formula, symmetry, system, theory, remark, result, experimental value
LuAuO₂, R-3m, -, r2SCAN, -, heat of formation -2.45 eV/atom, -
YZr₂, R-3m, -, rSCAN, -, mean atomic volume 26.1 Å³/atom, -
Nb₂V₃Cr, Cmmm, -, r2SCAN, -, density of electronic states g(E) within roughly 0.4 eV on either side of the Fermi level 1.351 states/eV per atom; maximum phonon frequency at Γ (simulation cell) 278.1 cm⁻¹; alloy formation enthalpy from the Cmmm parent compounds V₅Cr and Nb₅Cr 46.14 meV atom⁻¹, -
hexagonal Ga2S3, P61, +2% biaxial strain in the (0001) plane, GW (G0W0@PBEsol), -, calculated band gap 3.05 eV, unstrained Ga2S3 (Cc): band gap 3.4 eV
Hf4IrAu, P4/mmm, +3% uniaxial strain along [001], r2SCAN, without LO-TO splitting, highest phonon wavenumber at q = 0 (without LO–TO splitting) 177 cm⁻¹, -
TiPd7, Fm-3m, +1.5% biaxial strain in the (001) plane, EAM (force field), without LO-TO splitting, highest phonon wavenumber at q = 0 (without LO–TO splitting) 269 cm⁻¹, -
RaS₂, C2/c, -, HISS, doubtful, CBM effective mass 0.49 mₑ, -
AlHBr, Immm, in the TlHBr lattice, GAM, -, calculated band gap 2.18 eV, -
magnesite (MgCO₃), -, +0.75% biaxial strain parallel to (0001), PET-OMat-S (machine-learned potential), -, "lattice thermal conductivity at 300 K, averaged over x, y and z 13.40 W/mK; lattice contribution to the thermal conductivity normal to the c axis at 300 K 13.77 W/mK; lattice thermal conductivity in the c direction at 300 K 12.66 W/mK; isotopically pure lattice thermal conductivity κ_pure at 300 K, averaged over x, y and z 13.72 W/mK", "unstrained MgCO3 (R-3c): thermal conductivity 7.32 W/(m K) (polycrystal, 99% dense, 308 K, steady state); unstrained MgCO3 (magnesite, R-3c): thermal conductivity 5.82 W/(m K) (298 K, natural)"
AgMn₂GaSe₄, I-42m, -, HSE06, not the ground state, harmonic average of the effective mass of holes over crystal directions 0.318 mₑ; maximum spin magnetic moment on a single atom 4.578 μB, -
Ga₂AlP₃, I-4m2, "(001)-plane biaxial strain: +3%, cell clamped out of plane", PBEsol, -, strain energy per atom 20.50 meV atom⁻¹; average in-plane stress (σ_xx + σ_yy)/2 (tensile > 0) 5.112 GPa, -
Ti2AgPdGa2, P-6m2, at 12 GPa, HSEsol, -, mean atomic volume 14.2 Å³/atom, -
CsTbS₂, P6₃/mmc, -, rMS-RPBEl, -, maximum spin magnetic moment on a single atom 5.798 μB, -
half-Heusler ZrRhSb, -, -, B1WC, -, calculated band gap 1.89 eV, -
B2 CoAl, -, -, r2SCAN, -, density of electronic states g(E) within roughly 0.2 eV on either side of the Fermi level 0.388 states/eV per atom; average Fermi velocity 2.934 10⁵ m/s, -
Hg₂Zn₃Se₄Te, R3m, under 2 GPa, r2SCAN, -, mean atomic volume 25.7 Å³/atom, -
SrPdAuSi₂, I-4m2, uniaxial strain ε = -1.2% along [110], r2SCAN, -, lattice parameter along the a axis 4.361 angstrom; cell parameter along the c axis 10.01 angstrom; density ρ 7.801 g/cc; mean NN distance 2.641 angstrom; shortest center-to-vertex distance in the Pd coordination polyhedron 2.534 angstrom; maximum distance from Pd to its first-shell neighbors 2.534 angstrom, -
CoGe₂, Cmce, +1.5% biaxial strain parallel to (001), r2SCAN, without LO-TO splitting, highest phonon wavenumber at q = 0 (without LO–TO splitting) 280 cm⁻¹, -
Ba2HfS4, I4/mmm, -2.25% biaxial strain in the (001) plane, r2SCAN, doubtful, ε(0) 26.8, -
Mg₆NiPtPd₄, I4/mmm, uniaxial strain ε = -1.6% along [001], MACE-MPA-0 (machine-learned potential), doubtful: it relaxed to a cell whose proportions differ from the given one's by over 8%; without LO-TO splitting, highest phonon wavenumber at q = 0 (without LO–TO splitting) 290 cm⁻¹, -
Ca₂FeO₃, P-3m1, -, TASK, -, maximum spin magnetic moment on a single atom 3.679 μB, -
Ti₄SbN₂S, P-6m2, -, PBEsol, -, mean atomic volume 12.9 Å³/atom, -
ScAu₂Zn, P4/mmm, -, PBEsol, -, calculated band gap 0.00 eV, -
MnCd₃Se₄, P-42m, -, N12, -, CBM effective mass 0.12 mₑ, -
NaBTiO₄, I-4, -, HSE06, -, minimum optical phonon frequency ω_min at the Γ point (imaginary modes negative) 123.2 cm⁻¹, -
VRh, Pm-3m, -, LDA, -, calculated band gap 0.00 eV, -
chalcopyrite ZnGeAs₂, I-42d, +1.2% biaxial strain parallel to (110), PBEsol, without LO-TO splitting, highest phonon wavenumber at q = 0 (without LO–TO splitting) 264 cm⁻¹, unstrained ZnGeAs2 (I-42d): highest zone-centre phonon 276 cm⁻¹ (room-temperature micro-Raman)
BaPdS2O6, C2/c, on the lattice of BaPdSe2O6, PBEsol, -, ε(0) 8.6, -
CsK₂Cu₃As₂, R-3m, -, PBEsol, -, bulk modulus B 27 GPa, -
HfSe, P6₃/mmc, -, OFR2, -, density of electronic states g(E) within roughly 0.2 eV on either side of the Fermi level 0.279 states/eV per atom; average Fermi velocity 5.353 10⁵ m/s, -
AlB2N2P, I-4m2, -3% uniaxial strain along [110], r2SCAN, -, lattice parameter along the a axis 2.948 angstrom; cell parameter along the c axis 12.73 angstrom; density ρ 3.231 g/cc; mean NN distance 1.763 angstrom; shortest center-to-vertex distance in the B coordination polyhedron 1.706 angstrom; maximum distance from B to its first-shell neighbors 1.899 angstrom, -
Ba4SiGeO8, Pmn21, -, DD-RSH-CAM+SOC, -, calculated band gap 7.83 eV, -